r2SCAN predicts that Ti3Mo3Al2C4 (P-3m1) has a volume of 12.5 Å³ per atom.

PET-OMAD-S (machine-learned potential) predicts that monoclinic Ba2BiTaO6 (ε_biax = -1% in the (001) plane) has a volume of 15.4 Å³ per atom.

PBEsol predicts that rhombohedral Sb (R-3m) has a volume of 29.6 Å³ per atom. Experimentally, Sb (R-3m) has a volume of 30.14 Å³/atom (diffraction).

PBEsol predicts that cubic Na2NiF6 (Fm-3m, No. 225) has a volume of 11.8 Å³ per atom.

PBE gives monoclinic Co2PtNiSi4 (Pm, No. 6) (pressure: 4.5 GPa) a volume of 12.5 Å³ per atom.

PET-MAD-S 1.6+D3(BJ) (machine-learned potential) predicts that rhombohedral SbI3 (R-3, No. 148) has a volume of 40.8 Å³ per atom. As measured, it has a volume of 42.20 Å³/atom (diffraction).

PET-OMAD-S (machine-learned potential) predicts that B2 CoGa (Pm-3m, No. 221) has a volume of 11.5 Å³ per atom. In experiments on it, the volume is 11.98 Å³/atom (diffraction).

MACE-MPA-0 (machine-learned potential) predicts that HoCoCd2Ga3 (P-4m2) (-3% biaxial strain in the (001) plane) has a volume of 18.9 Å³ per atom.